Computed values

Y4Ag4O9 [Cm] | r2SCAN | volume: 15 Å³ per atom
1T-ZrSe2 | HSE06 | calculated band gap: 1.1 eV [lab value: band gap = 1.18 eV]
Cr2MoN4 (chromium molybdenum nitride) [Fd-3m] | r2SCAN | net magnetic moment: 0.0 μB per atom
NaLi2F3 (sodium lithium fluoride) [Cmc2_1] | DD-r²SCANH | calculated band gap: 13.3 eV
Ni-Pt-Zn compound NiPtZn2 [Pnma] | r²SCAN+rVV10 | net magnetic moment: 0.0 μB per atom
ThFe2B2 (thorium iron boride) [Fddd] | r2SCAN | volume: 13 Å³ per atom
TaMnB (tantalum manganese boride) [P-62m] | PBE | density: 12.30 g/cm³ | cohesive energy: 6.74 eV/atom | states at Fermi level: 0.40 per eV per atom
Ra3TeF4 [P4/mmm] | r²SCANh | calculated least direct gap: 3.22 eV | density: 6.95 g/cm³ | energy above competing phases: 2 meV/atom
CoMn2F6 [P-31m], element: Mn | PBEsol+U+V | mean U by linear response: 5.47 eV | mean V to the ligands by linear response: 0.87 eV | d share of the valence-band top by PBEsol+U+V: 51 %
Mg2B6O11 [C2] | r²SCAN0 | calculated band gap: 10.1 eV
Sr3RuMoO7 (strontium ruthenium molybdenum oxide) [I4mm] | r2SCAN (remark: the magnetic order is undecided) | largest atomic moment: 0.87 μB | magnetisation: 0.19 T | size of the spin polarisation at Fermi level: 1 % | lead of parallel spins over the best other order: 0.0 meV per magnetic atom
orthorhombic CaCl2 [Pnnm] | DD-RSH-CAM | calculated excess of the least direct gap over the band gap by DD-RSH-CAM: 0.00 eV